DFT results

Calculations on the (11-20) surface of SbAs (space group R3m) (8.1 Å film) with LDA yield an average distance from each atom to its closest neighbor of 2.666 angstrom, a height difference between the highest and lowest nuclei in the film of 6.159 angstrom and a closest atom–atom distance of 2.642 angstrom.
With r2SCAN+rVV10, we obtain for a neutral interstitial O atom (O_i) in α-silicon nitride (space group P31c, no. 159) (28-atom host supercell, N-rich regime) (remark: doubtful: it includes the strain energy of another functional's geometry) an E_form of 1.26 eV.
In experiments on MgCl2 (R-3m), the formation enthalpy is -641.7 kJ/mol (298 K, reviewed thermochemical data). Calculations on β-MgCl2 (space group P-3m1) with PBE+D3(BJ) yield a formation energy of -2.00 eV/atom.
Calculations on Ni2Co2FeAl3 (space group I4mm, no. 107) with EAM (force field) yield a vt (polycrystal) of 2.801 km s⁻¹ and a Debye temperature ΘD from the average sound velocity of 400.4 K.